DFT results

PET-OMat-S (machine-learned potential) gives LaAl₄ intermetallic (I4/mmm, tetragonal) a volume of 21 Å³ per atom.

As measured, NaMnF4 (P21/c) has a volume of 12.81 Å³/atom (diffraction). PBE predicts that sodium manganese fluoride (NaMnF₄) (P2₁/c, monoclinic) (without spin polarization) has a volume of 13 Å³ per atom.

PBEsol gives Hg6S2Se3Te (P3m1) a volume of 29 Å³ per atom.

When unstrained MnTe (P63/mmc) is measured, the volume is 25.20 Å³/atom (diffraction). PBE gives α-MnTe (P63/mmc) (+0.8% biaxial strain in the (0001) plane) a volume of 24 Å³ per atom.

PET-MAD-S 1.6+D3(BJ) (machine-learned potential) gives strontium magnesium tungsten oxide (Sr₂MgWO₆) (P4/mcc, tetragonal) a volume of 12 Å³ per atom.

PET-OMat-S (machine-learned potential) predicts that Hf2TiN2O (I4/mmm) (at 16 GPa) has a volume of 11 Å³ per atom.

Experimentally, AuZn3 (Pm-3n) has a volume of 15.43 Å³/atom (diffraction). PBE gives AuZn3 (Pm-3m) a volume of 15 Å³ per atom.

GFN1-xTB (tight binding) gives Mo₄SSe₆Te (Pm, monoclinic) (ε_[010] = +1.5%, uniaxial) (remark: doubtful: it relaxed to a cell whose proportions differ from the given one's by over 8%) a volume of 20 Å³ per atom.

PBE gives indium gallium aluminum arsenide (In₂GaAlAs₄) (Pm, monoclinic) a volume of 26 Å³ per atom.

GFN1-xTB (tight binding) gives Co3PtSi8 (Cmmm) a volume of 15 Å³ per atom.

LDA predicts that Pt2Pd2GeSi3 (Pm) (-3% biaxial strain in the (001) plane) has a volume of 14 Å³ per atom.

r2SCAN predicts that zirconium tantalum carbide (ZrTaC₂) (P4/mmm, tetragonal) has a volume of 12 Å³ per atom.

LDA predicts that Al₅BN₅P (P3m1, trigonal) has a volume of 11 Å³ per atom.

PET-MAD-S 1.6 (machine-learned potential) predicts that tantalum tungsten molybdenum nitride (Ta₂W₂MoN₅) (P3m1, trigonal) (biaxial ε∥ = +2.4%, (0001) plane) has a volume of 11 Å³ per atom.

PBE predicts that BaO₆PbSnTi (F4̄3m, cubic) has a volume of 14 Å³ per atom.

In the lab, SZn (P63mc) shows a volume of 19.81 Å³/atom (diffraction). optB88-vdW gives wurtzite SZn (P6₃mc, hexagonal) a volume of 20 Å³ per atom.

LDA gives Ge₅SiSn₂ (C2, monoclinic) a volume of 25 Å³ per atom.

Experiment gives unstrained La2MgO6Ti (P21/c) a volume of 12.10 Å³/atom (diffraction). PBEsol gives double perovskite La₂MgO₆Ti (ε_[100] = -1.6%, uniaxial) a volume of 12 Å³ per atom.

r2SCAN gives Mg₁₀TlIn intermetallic (C2, monoclinic) a volume of 22 Å³ per atom.

RPBE predicts that hafnium bismuth antimonide (Hf₆BiSb) (P6̄m2, hexagonal) has a volume of 23 Å³ per atom.

MACE-MPA-0 (machine-learned potential) gives tantalum niobium carbide (TaNb₂C₃) (P3̄m1, trigonal) a volume of 11 Å³ per atom.

PBEsol gives spinel MnNi₂O₄ (remark: not the ground state) a volume of 10 Å³ per atom.

SevenNet-0 (machine-learned potential) predicts that Pb3HfNb2O9 (Cmmm) (+1.2% biaxial strain in the (001) plane) has a volume of 14 Å³ per atom.

PBE predicts that magnesium cadmium telluride (MgCdTe₂) (R3m, rhombohedral) has a volume of 35 Å³ per atom.

LDA predicts that BrCl₅CsGa₂Rb (Imm2, orthorhombic) has a volume of 27 Å³ per atom.

Experimentally, K2O (Fm-3m) has a volume of 22.22 Å³/atom (diffraction). PET-OMAD-S (machine-learned potential) gives antifluorite K₂O (Fm3̄m, cubic) a volume of 21 Å³ per atom.

PBEsol gives HgMg₅SSe₃Te₂ (Cm, monoclinic) (biaxial ε∥ = +2.4%, (100) plane) a volume of 29 Å³ per atom.

PET-OMat-S (machine-learned potential) predicts that CaMg₂Al₂ intermetallic (Cm, monoclinic) has a volume of 24 Å³ per atom.

PBE predicts that calcium palladium germanide (CaPd₂Ge₂) (I4/mmm, tetragonal) has a volume of 19 Å³ per atom.

r2SCAN+SOC gives zinc mercury telluride (ZnHgTe₂) (R3m, rhombohedral) (biaxial ε∥ = +2%, (0001) plane) a volume of 33 Å³ per atom.

PET-OMAD-S (machine-learned potential) predicts that niobium zirconium oxide (NbZr₃O₈) (P4̄m2, tetragonal) (biaxial ε∥ = -1%, (001) plane) has a volume of 11 Å³ per atom.

PBE predicts that C₇Ge (P4̄3m, cubic) has a volume of 7 Å³ per atom.